Calculated properties

Q: What does r²SCAN give for GaSbO4 (gallium antimonate) [#65]?
A: The shear modulus is 108 GPa and the Young's modulus is 276 GPa.

Task: estimate the r²SCAN result for TiMo3N4 [#38].
Answer: calculated band gap 0.00 eV

Task: estimate the Boltzmann equation in r²SCAN+rVV10, with Sn's mass set to 72.6 result for ordered Sn0.5Ge0.5Se0.5S0.5 [#26] (temperature: 300, mass of: Sn, mass: 72.6).
Answer: share of the lattice thermal conductivity that is tunnelling between modes at 300 K by the Boltzmann equation in r2SCAN, with one element's mass changed 2.94 %, share of the heat-carrying phonons' scattering that is by four-phonon collisions at 300 K by the Boltzmann equation in r2SCAN, with one element's mass changed 11.6 %, free path beyond which half of the heat is carried at 300 K by the Boltzmann equation in r2SCAN, with one element's mass changed 13.1 nm, lattice thermal conductivity along a at 300 K by the Boltzmann equation in r2SCAN, with one element's mass changed 4.53 W/(m K), lattice thermal conductivity along b at 300 K by the Boltzmann equation in r2SCAN, with one element's mass changed 1.76 W/(m K) and lattice thermal conductivity along c at 300 K by the Boltzmann equation in r2SCAN, with one element's mass changed 1.27 W/(m K)

Task: estimate the r²SCAN result for BaTi2O5 [C2].
Answer: density 5.09 g/cm³, energy above competing phases 5 meV/atom and cohesive energy 6.59 eV/atom
Experimentally, it has a density of 5.2 g/cm³ (monoclinic, single crystal).

Q: What does r²SCAN give for NaAuO2 (sodium aurate) [#12]?
A: The density is 7.87 g/cm³, the energy above competing phases is 9 meV/atom and the cohesive energy is 3.42 eV/atom.

Task: estimate the r²SCAN result for Cu2TiVMo2O12 [#1].
Answer: bulk modulus 141 GPa

Task: estimate the r²SCAN+U result for SrMn2O3 [Immm].
Answer: calculated least direct gap 2.13 eV

Task: estimate the r²SCAN result for AgHgZnInSeS3 [P1].
Answer: energy above competing phases 32 meV/atom

Task: estimate the r²SCAN+rVV10 result for In3BrCl3 [#221].
Answer: net magnetic moment 0.00 μB/atom

Task: estimate the Boltzmann equation in PET-MAD, on a structure that the potential relaxed and DFT didn't result for RbKTiMoN4 [Pca21] (temperature: 300).
Answer: share of the lattice thermal conductivity that is tunnelling between modes at 300 K by the Boltzmann equation in a learned potential 58.80 %, share of the heat-carrying phonons' scattering that is by four-phonon collisions at 300 K by the Boltzmann equation in a learned potential 22.4 %, free path beyond which half of the heat is carried at 300 K by the Boltzmann equation in a learned potential 2.2 nm, lattice thermal conductivity along a at 300 K by the Boltzmann equation in a learned potential 1.31 W/(m K), lattice thermal conductivity along b at 300 K by the Boltzmann equation in a learned potential 1.30 W/(m K) and lattice thermal conductivity along c at 300 K by the Boltzmann equation in a learned potential 1.38 W/(m K)

Q: What does HSE give for CaMgMn2O4 [Pc]?
A: The calculated least direct gap is 2.98 eV.

Task: estimate the r²SCAN, with independent particles result for Hf4CN2 [C2/m].
Answer: film's extinction coefficient k at 365 nm 1.87 and film's refractive index n at 365 nm 2.51

Q: What does r²SCAN+rVV10 give for WBSe3 [#164]?
A: The lattice thermal conductivity along a at 300 K by the Boltzmann equation in r2SCAN is 74.38 W/(m K), the lattice thermal conductivity along b at 300 K by the Boltzmann equation in r2SCAN is 74.38 W/(m K), the lattice thermal conductivity along c at 300 K by the Boltzmann equation in r2SCAN is 0.76 W/(m K), the free path beyond which half of the heat is carried at 300 K by the Boltzmann equation in r2SCAN is 165.3 nm, the mean lattice thermal conductivity with one isotope of each element at 300 K by the Boltzmann equation in r2SCAN is 70.98 W/(m K) and the share of the heat-carrying phonons' scattering that is by four-phonon collisions at 300 K by the Boltzmann equation in r2SCAN is 3.1 %.

Q: What does r²SCAN give for Ti8C7 [#225]?
A: The calculated band gap is 0.00 eV.

Task: estimate the r²SCAN+U result for Rb4FeCrO8 [#31].
Answer: shear modulus 15 GPa and Young's modulus 37 GPa

Q: What does HSE give for SiBCP [#160]?
A: The calculated band gap is 1.47 eV.

Task: estimate the HSE result for SrCdSn2O6 [#2].
Answer: calculated least direct gap 3.35 eV and density 6.41 g/cm³

Q: What does r²SCAN give for ZrSn2O6 [Pnnm] (temperature: 300)?
A: The lattice thermal conductivity in its best direction at 300 K by the Boltzmann equation in r2SCAN is 37.63 W/(m K), the mean lattice thermal conductivity with one isotope of each element at 300 K by the Boltzmann equation in r2SCAN is 27.72 W/(m K), the share of the heat-carrying phonons' scattering that is by four-phonon collisions at 300 K by the Boltzmann equation in r2SCAN is 3.6 %, the free path beyond which half of the heat is carried at 300 K by the Boltzmann equation in r2SCAN is 69.8 nm, the lattice thermal conductivity along a at 300 K by the Boltzmann equation in r2SCAN is 19.54 W/(m K) and the lattice thermal conductivity along b at 300 K by the Boltzmann equation in r2SCAN is 23.49 W/(m K).

Task: estimate the GGA-PBEsol result for Nb2C (niobium hemicarbide) [#164].
Answer: resistivity at 300 K of a square wire 8 nm wide 60.0 μΩ cm

Task: estimate the r²SCAN+U result for NiPtO3 [P21/c] (remark: without scattering by spins).
Answer: lattice thermal conductivity along a at 300 K by the Boltzmann equation in r2SCAN+U 24.93 W/(m K), lattice thermal conductivity along b at 300 K by the Boltzmann equation in r2SCAN+U 20.32 W/(m K), lattice thermal conductivity along c at 300 K by the Boltzmann equation in r2SCAN+U 17.16 W/(m K), lattice thermal conductivity in its best direction at 300 K by the Boltzmann equation in r2SCAN+U 24.96 W/(m K) and mean lattice thermal conductivity with one isotope of each element at 300 K by the Boltzmann equation in r2SCAN+U 21.04 W/(m K)

Task: estimate the r²SCAN+U result for CuO (copper monoxide) [#127].
Answer: shear modulus 38 GPa and Young's modulus 106 GPa
When CuO (C2/c) is measured, the shear modulus is 47 GPa (polycrystal, measured elastic data extrapolated to full density) and the Young's modulus is 125 GPa (polycrystal, measured elastic data extrapolated to full density).

Q: What does perturbation theory (r²SCAN) give for CsPbSb [#156] (temperature: 600, bands: hse06, carriers: holes, doping: 19)?
A: The electronic permittivity, as AMSET was given it is 12.0.

Q: What does HSE give for LiNbO3 (lithium metaniobate) [#173]?
A: The calculated band gap is 4.93 eV.
When LiNbO3 (trigonal, R3c) is measured, the band gap is 4.2 eV (single crystal).

Task: estimate the r²SCAN with independent particles and G0W0's gap, at 589 nm result for Mg2ScAsSe2 [#156].
Answer: birefringence at 589 nm, if that lies below the direct gap 0.270 and refractive index at 589 nm, if that lies below the direct gap 3.08